Calculated properties

compound  space group  case  expt.  theory  remark  result
HfMoB4  P6/mmm  -  -  TM  -  density of electronic states g(E) within roughly 0.2 eV on either side of the Fermi level 0.368 states/eV per atom
hexagonal Al3Cu2La  P6/mmm, hexagonal  -  -  GGA-PBEsol  -  bulk elastic modulus 99 GPa
tetragonal Cu2MgGeTe4  I-42m, tetragonal  external pressure of 8 GPa  -  vdW-DF-cx  -  calculated minimum direct band gap 0.275 eV
cubic AuNi4Hf  F-43m, cubic  -  -  r²SCAN  -  bulk resistivity at room temperature 12.5 uOhm cm
PtSeS  P2/m  -  -  rVV10  doubtful: the gap is so narrow that the bands may be crossed or inverted  calculated band gap 0.14 eV
tetragonal CdAu3Y4  P4/mmm, tetragonal  -  -  HSE  -  formation enthalpy -0.78 eV per atom
rhombohedral CsNCO  R3m, rhombohedral  -  -  GGA-PBEsol  without LO-TO splitting  highest-frequency Γ mode without LO–TO splitting 2222 1/cm
monoclinic Cu2AuPtPd  Cm, monoclinic  external pressure of 2.5 GPa  -  EAM (force field)  -  cell volume per atom 13.6 Å3/atom
trigonal Ti2ZrSe6  P-3m1, trigonal  -  -  r2SCAN+D3(BJ)  -  softest optical mode frequency at q = 0 (negative if unstable) 23.86 1/cm
tetragonal Sn2Mn2Ca  I4/mmm, tetragonal  same cell size and shape as BaMn2Sn2  -  r²SCAN  -  net spin moment 0.00 μB per atom
rhombohedral rhenium diboride (ReB2)  R-3m, rhombohedral  (10-10)-plane biaxial strain: +0.8%  unstrained ReB2 (P63/mmc): volume 9.08 Å³/atom (diffraction)  r²SCAN  -  cell volume per atom 9.0 Å3/atom
rhombohedral AlIn2Y2N5  R-3m, rhombohedral  -  -  GGA-PBEsol  -  elastic stiffness constant C13 97.74 GPa; elastic stiffness constant C33 347.3 GPa; elastic stiffness constant C44 88.66 GPa; Poisson's ratio (Voigt–Reuss–Hill average) 0.289; vL (polycrystal) 6.698 km s⁻¹; transverse sound velocity vt of the polycrystalline aggregate 3.648 km s⁻¹